rock-salt RbCl, (001) face, 16.7-Å-thick slab; r2SCAN; electron affinity χ 0.84 eV; vs experiment: RbCl (Fm-3m): electron affinity = 0.5 eV (film, photoelectric yield with synchrotron radiation)
orthorhombic PtSn4 [No. 68], (110) face, 5.6-Å-thick slab; PBEsol; density of states within about 0.2 eV of the Fermi energy 0.409 states/eV per atom
BaPbZr2O6 [Amm2], neutral Ba interstitial, 30-atom cell; HSE06@PBE; calculated widest band gap in the vicinity of the Fermi level 1.998 eV; calculated occupied-unoccupied gap 1.238 eV
TiNbCo4 [F-43m]; PBE; density of states within about 0.4 eV of the Fermi energy 1.527 states/eV per atom; degree of spin polarisation around EF -11.27 %; largest on-site spin moment 0.431 μ_B
orthorhombic Hf2TiN3 [No. 71], (001) face, 4.7-Å-thick slab; PET-MAD-S 1.6 (machine-learned potential); γ_surf 3.13 J/m^2
trigonal Cd2SeTe [No. 156], (11-20) face, 4.4-Å-thick slab; HSEsol; calculated bandgap 3.04 eV
trigonal WSiC2 [No. 156], (11-20) face, 7.7-Å-thick slab; optB86b-vdW; density of states within about 0.2 eV of the Fermi energy 0.354 states/eV per atom
r-BN [No. 160], 2D sheet, 3 layers thick; rev-vdW-DF2 (remark: doubtful); electron affinity χ 1.57 eV; vs experiment: BN (cubic, F-43m): electron affinity = -0.3 eV
Heusler-type Mn3Si; r2SCAN; net magnetization 0.75 μB per atom
wurtzite AlP, (10-10) face, 13.4-Å-thick slab; r2SCAN; electron affinity χ 3.82 eV
orthorhombic PdSn [No. 62]; PET-MAD-S 1.6 (machine-learned potential); average volume per atom 19.6 Å^3/atom; vs experiment: volume = 18.74 Å³/atom (diffraction)
GeSb2S2Te2 [R3m], sheet, 1 layer; rev-vdW-DF2 (remark: doubtful); IP 5.81 eV
rutile MgF2 [P42/mnm]; PBEsol; a-axis lattice constant 4.626 Å; cell parameter along the c axis 3.055 Å; D_calc 3.165 g/cc; mean nearest-neighbour distance 1.984 Å; average distance from Mg to its 6 nearest neighbors 1.993 Å; vs experiment: a = 4.62 Å (tP6), density = 3.18 g/cm³ (Irtran 1)
monoclinic Be2Si2As3P [No. 6]; rSCAN (remark: doubtful: it includes the strain energy of another functional's geometry); formation energy referenced to the R3m phases of BeSiP2 and BeSiAs2 17.41 meV/atom
cubic Ca4TeSe3 [No. 221]; PBEsol; E_f -1.91 eV/atom
FeSe, P substituting for Se in a sheet, 25% P; PBEsol (remark: doubtful); height difference Δz between the highest and lowest atoms 2.785 Å; ⟨d⟩ from the doped site to its 4 NNs 2.166 Å; relative change in area per atom -1.607 %
PdNiGe2 [Pmn21], (100) surface, 5.2 Å film; r2SCAN; density of states within about 0.2 eV of the Fermi energy 0.411 states/eV per atom
monoclinic Pt3PdGe2Si2 [No. 6], neutral point defect V_Ge (next to 1 Pd, 5 Pt and 2 Si), 32-atom supercell, referenced to the pure elements; PBEsol; E_form 1.11 eV
trigonal TiSnS4 [No. 164], point defect Bi_S (next to 3 Ti), -1.2% (0001) epitaxial strain, dopant fraction 1/16; r2SCANh (remark: doubtful); cell spin magnetic moment 1 μ_B
B2 CoFe [No. 221], (110) face, 11.9-Å-thick slab; PBEsol; mean nearest-neighbour distance 2.394 Å; height difference between the highest and lowest nuclei in the film 9.970 Å; shortest interatomic distance 2.328 Å
trigonal Ga5AlN5P [No. 156], point defect O_N (site 1 of 5), x_O = 20%; PBE; a-axis lattice constant 3.333 Å; cell parameter along the c axis 16.62 Å; ⟨d⟩ from the doped site to its 4 NNs 2.071 Å; lattice volume change on a per-atom basis 3.291 %
rhombohedral RbLuSe2 [No. 166], (11-20) face, 8.3-Å-thick slab; PBE+D3(BJ) (remark: doubtful: the cell isn't fully relaxed); γ_surf 0.68 J/m^2
tetragonal GaSb [No. 119], (100) face, 13.9-Å-thick slab; RPBE+D3; work function φ 3.99 eV; vs experiment: GaSb (F-43m): work function = 4 eV (single crystal, (100) face, p-type)
Zn2SeTe [P3m1], (11-20) surface, 6.2 Å film; HSE06; calculated bandgap 3.01 eV; vs experiment: bulk ZnSe0.5Te0.5 (alloy, F-43m): band gap = 2.3 eV
tetragonal LaCuOS [No. 129], (100) face, 8.0-Å-thick slab; PBE+D3(BJ); calculated smallest direct gap 1.929 eV; vs experiment: bulk LaCuOS (P4/nmm): band gap = 3.1 eV
orthorhombic La2NiO4 [No. 69]; revPBE (remark: doubtful); average volume per atom 14.8 Å^3/atom; vs experiment: La2NiO4 (Cmce): volume = 13.44 Å³/atom (diffraction)
trigonal CdHgSTe [No. 156], (11-20) face, 6.6-Å-thick slab; LDA; calculated smallest direct gap 1.328 eV
AuInSn, (110) thin film, about 9 Å thick, with silver in place of the outermost indium; PBE; mean nearest-neighbour distance 2.809 Å; height difference Δz between the highest and lowest atoms 7.762 Å; nearest-neighbor distance between a substituted site and the rest of the film 2.807 Å
InSe, point defect Pb_In in a sheet, 1 in every 18 substituted; LDA (remark: doubtful); cell spin magnetic moment 0.500 μ_B; largest on-site spin moment 0.110 μ_B
orthorhombic Pb2ZrTiO6 [No. 25], neutral point defect V_O (next to 1 Ti and 1 Zr), supercell of 30 atoms; PBE; average nearest-neighbor outward relaxation at the defect site 0.065 Å; maximum host-atom displacement 0.302 Å
tetragonal Sc3InN4 [No. 123]; PET-OMat-S (machine-learned potential); average volume per atom 11.9 Å^3/atom
tetragonal Hf3TiC2N2 [No. 99]; PBEsol; density of states within about 0.4 eV of the Fermi energy 0.234 states/eV per atom